DFT results

CaAuAlSi2 in I-4m2; PBEsol; volume 18.4 Å³/atom
GdCo2IrPt2 in Imma; MACE-MPA-0 (machine-learned potential); volume 16.6 Å³/atom
W2Ru3Pt3 in P-6m2; SOGGA; volume 14.2 Å³/atom
CdZnTe2 in Pmm2, -1% biaxial strain in the (001) plane; PBEsol; volume 30.7 Å³/atom
Ba2P in Fm-3m; HSE06; volume 37.5 Å³/atom
CrFeCoGaC in Pmmm; HSE06 (remark: doubtful); volume 11.8 Å³/atom
RbCeS2 in R-3m, uniaxial [1-100] strain of +1.2%; HSE06; volume 30.2 Å³/atom; vs experiment: unstrained RbCeS2 (R-3m): volume = 29.77 Å³/atom (293 K, diffraction)
Ti2MoAl2 in C2/m; HSE06; volume 15.8 Å³/atom